cubic Na3SbSe4 (space group I-43m) by LDA (remark: without LO-TO splitting) -> ω_max(Γ) 248 cm⁻¹
MgZn3S2Se2 (space group P3m1) by r2SCAN (remark: without LO-TO splitting) -> ω_max(Γ) 381 cm⁻¹
LiAg3Cl4 (space group C2/m) by PBE (remark: without LO-TO splitting) -> ω_max(Γ) 239 cm⁻¹
ZnTiIr2 (space group Fm-3m) by LDA (remark: without LO-TO splitting) -> ω_max(Γ) 252 cm⁻¹
SnHfO4 (space group Cmmm) by PBE (remark: doubtful; without LO-TO splitting) -> ω_max(Γ) 741 cm⁻¹
TiW2 (space group Fmmm) by PBEsol (remark: without LO-TO splitting) -> ω_max(Γ) 253 cm⁻¹
NbAs (space group I41md), -2% biaxial strain in the (001) plane by PBEsol (remark: without LO-TO splitting) -> ω_max(Γ) 285 cm⁻¹ [experiment: NbAs (I41md): highest zone-centre phonon = 268 cm⁻¹ (at room temperature, by Raman spectroscopy, on a single crystal)]
Mg4S2SeTe (space group P3m1) by PBEsol (remark: without LO-TO splitting) -> ω_max(Γ) 382 cm⁻¹
LiO4I (space group I41/a) by PBE (remark: without LO-TO splitting) -> ω_max(Γ) 808 cm⁻¹
RbKSn2O3 (space group R-3m), +1% (0001) biaxial strain by PBE (remark: without LO-TO splitting) -> ω_max(Γ) 599 cm⁻¹
BaPb3 (space group Pm-3m), in the unit cell of CaPb3 by PBEsol (remark: without LO-TO splitting) -> ω_max(Γ) 133 cm⁻¹
nickel diarsenide (NiAs2) (space group Pa-3), in the unit cell of PtAs2 by r2SCAN (remark: without LO-TO splitting) -> ω_max(Γ) 230 cm⁻¹
SnSiO4 (space group Cmmm) by PET-MAD-S 1.6 (machine-learned potential) (remark: without LO-TO splitting) -> ω_max(Γ) 853 cm⁻¹
InGaS3 (space group R32) by MACE-MPA-0 (machine-learned potential) (remark: without LO-TO splitting) -> ω_max(Γ) 322 cm⁻¹
Al2PAs (space group P3m1), -4.5% equibiaxial strain in (11-20), other strain components zero by PBEsol (remark: without LO-TO splitting) -> ω_max(Γ) 500 cm⁻¹
InAlPSb (space group R3m) by MACE-MPA-0+D3(BJ) (machine-learned potential) (remark: without LO-TO splitting) -> ω_max(Γ) 428 cm⁻¹
Ga3PAs2 (space group I-4m2) by PBE (remark: without LO-TO splitting) -> ω_max(Γ) 336 cm⁻¹
titanium monocarbide (TiC) (space group P63mc) by PET-OMAD-S (machine-learned potential) (remark: without LO-TO splitting) -> ω_max(Γ) 788 cm⁻¹
Mg2CdZnS4 (space group P4mm) by MACE-MPA-0 (machine-learned potential) (remark: without LO-TO splitting) -> ω_max(Γ) 301 cm⁻¹
B2NP (space group P3m1) by GFN1-xTB (tight binding) (remark: without LO-TO splitting) -> ω_max(Γ) 938 cm⁻¹
MoIrSi (space group F-43m) by PBEsol (remark: without LO-TO splitting) -> ω_max(Γ) 296 cm⁻¹
rock salt NaCl by PET-OMat-S (machine-learned potential) (remark: without LO-TO splitting) -> ω_max(Γ) 153 cm⁻¹ [experiment: NaCl (Fm-3m): highest zone-centre phonon = 164 cm⁻¹ (film, far-infrared transmission)]
Zn3SSe2 (space group I-4m2), -2% uniaxial strain along [001] by Stillinger-Weber (force field) (remark: without LO-TO splitting) -> ω_max(Γ) 437 cm⁻¹
In2GaSb3 (space group Imm2), +3.6% [100] uniaxial strain by PET-OMat-S (machine-learned potential) (remark: without LO-TO splitting) -> ω_max(Γ) 190 cm⁻¹